Simulation summary

Q: What does SCAN give for SnSi2 (I4_1/amd)?
A: The volume per atom is 24.4 Å3/atom.

Task: estimate the PET-OMAD-S (machine-learned potential) result for InAgPtMg (F-43m) (on the lattice of MgPtCuIn) (remark: without LO-TO splitting).
Answer: ω_max(Γ) 272 1/cm

Q: What does HSE06 hybrid DFT give for PdV2 (P4/nmm) (at 4 GPa)?
A: The density of states N(E) averaged over approximately E_F ± 0.2 eV is 0.604 states/eV per atom.

Q: What does r2SCAN+rVV10 give for RuFeCaGe2 (I-4m2)?
A: The ΔE_f is -0.44 eV per atom.

Q: What does HSE12 give for Al2Ga2ScN5 (R3m) (-0.5% biaxial strain in the (0001) plane) (remark: without LO-TO splitting)?
A: The ω_max(Γ) is 832 1/cm.

Task: estimate the PET-MAD-S 1.6+D3(BJ) (machine-learned potential) result for Mg3CdZn2O6 (P3m1) (remark: without LO-TO splitting).
Answer: ω_max(Γ) 652 1/cm

Task: estimate the GW (G₀W₀@PBE) result for ZnS (P3m1) (+0.8% biaxial strain in the (0001) plane).
Answer: calculated lowest direct band-gap energy E_dir 3.283 eV
Experiment gives unstrained ZnS (β, F-43m) a band gap of 3.54 eV (300 K).

Task: estimate the HSE06 hybrid DFT result for AlPdHf4 (I422) (remark: without LO-TO splitting).
Answer: ω_max(Γ) 336 1/cm

Task: estimate the DFT-LDA result for VGe2 (I4/mmm) (remark: without LO-TO splitting).
Answer: ω_max(Γ) 251 1/cm

Q: What does r2SCAN meta-GGA give for ZnCoBa2O2Se2 (P3m1) (remark: not the ground state)?
A: The net magnetization is 0.38 μ_B/atom.

Task: estimate the DFT (PBEsol) result for AuY2Ge (Amm2) (remark: without LO-TO splitting).
Answer: ω_max(Γ) 188 1/cm

Q: What does HSE06 hybrid DFT give for NbSi5C6 (P3m1) (remark: doubtful: it includes the strain energy of another functional's geometry)?
A: The ΔE_f is -0.13 eV per atom.

Task: estimate the AM05 result for TaBi2NaO6 (R3).
Answer: volume per atom 14.5 Å3/atom

Q: What does DFT (PBEsol) give for PtSiP2 (P-4m2)?
A: The minimum optical phonon frequency ω_min at the Γ point (imaginary modes negative) is 121.1 1/cm.

Q: What does r2SCAN+SOC give for Ti3WC4 (I4/mmm)?
A: The ΔE_f is -0.85 eV per atom.

Task: estimate the r2SCAN meta-GGA result for AgAlO2 (P63/mmc) (+3.38% shear strain between [11-20] and [0001]).
Answer: calculated bandgap energy 1.90 eV
Measurements on unstrained AgAlO2 (Pna21) find a band gap of 2.8 eV (powder).

Task: estimate the vdW-DF3-opt2 result for WVNbTi (F-43m) (+1.5% biaxial strain in the (001) plane).
Answer: volume per atom 15.9 Å3/atom

Q: What does HSE06 hybrid DFT give for SrAg4 (I4/mmm) (remark: without LO-TO splitting)?
A: The ω_max(Γ) is 172 1/cm.

Task: estimate the DFT (PBEsol) result for tetragonal SiS2 (I-42d) (-4.5% uniaxial strain along [001]).
Answer: volume per atom 21.5 Å3/atom
Experiment gives unstrained SiS2 (I-42d) a volume of 21.34 Å³/atom (diffraction).

Q: What does DFT (PBEsol) give for rocksalt CdO (-1.5% biaxial strain in the (110) plane) (remark: without LO-TO splitting)?
A: The ω_max(Γ) is 294 1/cm.
When unstrained CdO (rocksalt, Fm-3m) is measured, the highest zone-centre phonon is 262 cm⁻¹ (infrared measurements).

Q: What does HSE06 hybrid DFT give for Cu4Mg4SrBa (Cmmm)?
A: The density of states N(E) averaged over approximately E_F ± 0.4 eV is 0.476 states/eV per atom, the Voigt–Reuss–Hill shear modulus is 14.82 GPa, the Young's modulus (Voigt–Reuss–Hill average) is 39.24 GPa, the highest Γ-point phonon frequency of the simulation cell is 239.9 1/cm, the alloy formation enthalpy from the I4/mmm parent compounds BaMg2Cu2 and SrMg2Cu2 is 4.036 meV/atom and the VRH Poisson's ratio is 0.324.

Q: What does TASK give for Na2CsP (Pmmn)?
A: The electron band mass is 0.29 mₑ.

Q: What does HISS give for hexagonal Pd2Ge (+3% biaxial strain in the (0001) plane)?
A: The calculated bandgap energy is 0.00 eV.

Task: estimate the DFT (PBEsol) result for β-Si3N4 (+1% uniaxial strain along [0001]).
Answer: minimum optical phonon frequency ω_min at the Γ point (imaginary modes negative) 171.9 1/cm, average lattice thermal conductivity at room temperature 156.1 W m-1 K-1, κ_lat ⊥ c at room temperature 106.0 W m-1 K-1, κ_L,c(300 K) 256.3 W m-1 K-1 and average κ_L at room temperature (isotopically pure) 163.0 W m-1 K-1
Measurements on unstrained Si3N4 (P63/m) find a thermal conductivity of 29 W/(m K) (ceramic, hot-pressed sintered body) and a thermal conductivity of 69 W/(m K) (in the basal plane, 300 K). Measurements on unstrained Si3N4 (β, P63/m) find a thermal conductivity of 180 W/(m K) (along c, individual grain in sintered ceramic, thermoreflectance microscopy).

Task: estimate the DFT (PBEsol) result for W2BiLiO8 (I-4).
Answer: ΔE_f -2.03 eV per atom

Task: estimate the DFT (PBEsol) result for PtFeCaSi2 (I-4m2).
Answer: elastic tensor component C33 223.0 GPa, elastic tensor component C44 83.25 GPa, VRH Poisson's ratio 0.241, polycrystalline longitudinal sound velocity 5.813 km/s, transverse wave speed c_T in a polycrystalline solid 3.396 km/s and Debye temperature Θ_D from the average sound velocity 446.9 K

Task: estimate the PET-MAD-S 1.6 (machine-learned potential) result for Al2Au2MgBa (P-3m1).
Answer: elastic tensor component C44 20.40 GPa, VRH Poisson's ratio 0.297, polycrystalline longitudinal sound velocity 3.812 km/s, transverse wave speed c_T in a polycrystalline solid 2.047 km/s and Debye temperature Θ_D from the average sound velocity 239.2 K

Task: estimate the MS-B86bl result for CdCaAsH (P6_3mc).
Answer: ΔE_f -0.56 eV per atom

Task: estimate the r2SCAN meta-GGA result for AlAuLa (Imm2) (on the lattice of LaZnAl).
Answer: bulk resistivity at room temperature 45.9 μΩ cm

Task: estimate the HSE12s result for Si5C (Imm2).
Answer: volume per atom 16.2 Å3/atom

Q: What does PET-OMAD-S (machine-learned potential) give for Nb4V2C3 (P-3m1) (remark: doubtful: the cell is unstable against strain in DFT)?
A: The elastic tensor component C44 is 31.43 GPa, the VRH Poisson's ratio is 0.377, the polycrystalline longitudinal sound velocity is 6.019 km/s, the transverse wave speed c_T in a polycrystalline solid is 2.674 km/s and the Debye temperature Θ_D from the average sound velocity is 384.4 K.

Task: estimate the PET-OMAD-S (machine-learned potential) result for PtAuSrSi2 (I-4m2).
Answer: incompressibility 104 GPa